Calculated properties

[r2SCAN+rVV10] GeIn₄STe₆ [No. 164]: mean atomic volume = 29.4 Å^3/atom
[MACE-MPA-0 (machine-learned potential)] CuFeNi₃Pt [No. 99]: mean atomic volume = 12.2 Å^3/atom
[PBEsol] cobalt monoboride [No. 62], +1.6% equibiaxial strain in (001): mean atomic volume = 7.7 Å^3/atom; vs experiment: unstrained CoB (Pnma): volume = 7.86 Å³/atom (diffraction)
[PBEsol] CuIn₂IrMg₄ [No. 187]: mean atomic volume = 19.1 Å^3/atom
[vdW-DF] Hf3TaN [Pm-3m]: mean atomic volume = 18.1 Å^3/atom
[MS-B86bl] Ag₂Ga₂LaSr [No. 164]: mean atomic volume = 25.5 Å^3/atom
[MACE-MPA-0 (machine-learned potential)] ordered Ga₀.₅Al₀.₅N [No. 129], external pressure of 10 GPa: mean atomic volume = 8.7 Å^3/atom
[r2SCAN] HfPRh [No. 216]: mean atomic volume = 17.4 Å^3/atom
[r2SCAN-L] Al₃NbRh₂ [No. 123]: mean atomic volume = 14.4 Å^3/atom
[HSE06] Au₄ScZn [No. 2]: mean atomic volume = 17.6 Å^3/atom
[HISS] ordered CdPbSe₀.₅S₁.₅ [No. 5]: mean atomic volume = 23.8 Å^3/atom
[MACE-MPA-0 (machine-learned potential)] BeHg₂Te₄Zn [No. 160], -1.2% equibiaxial strain in (101̄0): mean atomic volume = 30.9 Å^3/atom
[SevenNet-l3i5 (machine-learned potential)] Au₂CuIn₂Sb [No. 115]: mean atomic volume = 23.5 Å^3/atom
[HSE12s] BiLa₂O₂PPd₂ [No. 99], external pressure of 2.5 GPa: mean atomic volume = 19.0 Å^3/atom
[PBEsol] BiCaO₃ [No. 146]: mean atomic volume = 14.7 Å^3/atom
[HSE06] Al₅As₄N [No. 44]: mean atomic volume = 19.7 Å^3/atom
[LDA] TiS2 [P42/mnm], at 2 GPa: mean atomic volume = 18.0 Å^3/atom; vs experiment: TiS2 (C2/m) at ambient pressure: volume = 39.12 Å³/atom (diffraction)
[r2SCAN+D3(BJ)-ATM] Ge2Sn4SiC [Amm2], -0.8% uniaxial strain along [100]: mean atomic volume = 24.7 Å^3/atom
[vdW-DF3-opt2] BaSr2Mg [Fm-3m]: mean atomic volume = 42.5 Å^3/atom
[HSE12s] CuLa₃Ni [No. 63]: mean atomic volume = 27.1 Å^3/atom
[PET-OMat-S (machine-learned potential)] Ag₃Br₄Cu [No. 215]: mean atomic volume = 29.1 Å^3/atom
[SevenNet-l3i5 (machine-learned potential)] B₂CO [No. 122]: mean atomic volume = 6.2 Å^3/atom
[PET-OMat-S (machine-learned potential)] IO₆PtRb [No. 149], +1.6% equibiaxial strain in (112̄0): mean atomic volume = 17.6 Å^3/atom
[LDA] zinc-blende Si₀.₅Ge₀.₅: mean atomic volume = 20.9 Å^3/atom